DFT results

MACE-MPA-0 (machine-learned potential) predicts that Au [Fm-3m] (at 7.5 GPa) has a volume of 17.2 Å3/atom. As measured, Au (Fm-3m) at ambient pressure has a volume of 16.96 Å³/atom (diffraction).
LDA predicts that Sb4Ga3As7 [R3m] has a calculated band gap Eg of 0.00 eV.